crystal	space group	case	theory	remark	result	lab value
rhombohedral Li2ZrMoO6	R3, no. 146	-	r²SCAN	doubtful: it includes the strain energy of another functional's geometry	E_f -2.6 eV/atom	-
delta-NbN	-	-	MACE-MPA-0 (machine-learned potential)	-	average volume per atom 11 A^3/atom	volume = 10.52 Å³/atom (diffraction)
3R-WS2	R3m, no. 160	(0001) biaxial strain, ε = -0.75%	GW (G₀W₀@PBE)	-	theoretical bandgap 1.3 eV	unstrained WS2 (3R, R3m): optical gap = 2.07 eV
monoclinic Ga3Al3N5P	Cm, no. 8	under biaxial strain of +3% in the (001) plane, other dimensions fixed	MACE-MPA-0 (machine-learned potential)	-	ΔE vs. the undeformed cell 21.82 meV/atom; mean biaxial stress (tension positive) 8.677 GPa	-
Ag2PbP2O7	P-1	-2% uniaxial strain along [100]	GGA-PBEsol	-	average volume per atom 14 A^3/atom	unstrained Ag2PbP2O7 (P-1): volume = 14.17 Å³/atom (diffraction)
monoclinic Sc2In2Al3N7	Cm, no. 8	(001) biaxial strain, ε = -1.5%	GGA-PBEsol	doubtful: the cells may differ in a second way, such as a distortion that only some of them made, so their differences needn't come from the stated change	average volume per atom 11 A^3/atom	-
ZrTiSi2	Pmc21	+2% uniaxial strain along [001], other dimensions held	r²SCAN	-	mean nearest-neighbor separation 2.551 angstrom; minimum first-shell coordination distance d_min of Ti 2.684 angstrom; distance from titanium to the furthest atom in its first coordination sphere 2.857 angstrom	-
V4Pd2AlBi	Cm	-	GGA-PBEsol	-	density 9.021 g/cc; mean nearest-neighbor separation 2.492 angstrom; a-axis length 9.053 angstrom; b-axis lattice constant 4.456 angstrom; length of lattice vector c 6.352 angstrom; lattice parameter β (conventional cell) 110.4 °	-
tetragonal GeSc2S2Te2	I-4m2, no. 119	-	SevenNet-0 (machine-learned potential)	-	average volume per atom 25 A^3/atom	-
tetragonal CaF2	P4/mmm, no. 123	-	PBE0@PBE	-	theoretical lowest direct bandgap 9.218 eV	CaF2 (fluorite, Fm-3m): smallest direct gap = 11.7 eV (single crystal, Γ15-Γ1 interband transition, above exciton peak, reflection spectra)
hexagonal MnAs	P6_3/mmc, no. 194	-	GGA-PBEsol	-	density 7.238 g/cc; mean nearest-neighbor separation 2.465 angstrom; a-axis length 3.582 angstrom; length of lattice vector c 5.362 angstrom; mean distance between the manganese site and the 8 closest atoms 2.519 angstrom	density = 6.18 g/cm³, a = 3.722, c = 5.699 Å (NiAs type, powder X-ray diffraction)
tetragonal Pt6InBi	P4/mmm, no. 123	-	GGA-PBE	-	density 17.92 g/cc; mean nearest-neighbor separation 2.866 angstrom; a-axis length 4.103 angstrom; length of lattice vector c 8.224 angstrom; mean distance between the bismuth site and the 12 closest atoms 2.938 angstrom	-
trigonal CdZnS2	P3m1, no. 156	uniaxial strain ∥ [0001]: -2.4%	GGA-PBEsol	-	static dielectric constant ε0 9	-
trigonal Mg2ZnO3	P-3m1, no. 164	uniaxial strain ∥ [0001]: -0.8%	r2SCAN+D4	-	average volume per atom 9 A^3/atom	-
SrPbTi2O6	P4/mmm	+1.2% biaxial strain in the (001) plane	GGA-PBE	-	lattice strain perpendicular to the (001) planes -0.848 %	-
Ti2N	P42/mnm	on the lattice of Zr2N	GGA-PBEsol	-	DOS within ~0.2 eV of EF 0.654 states/eV per atom	-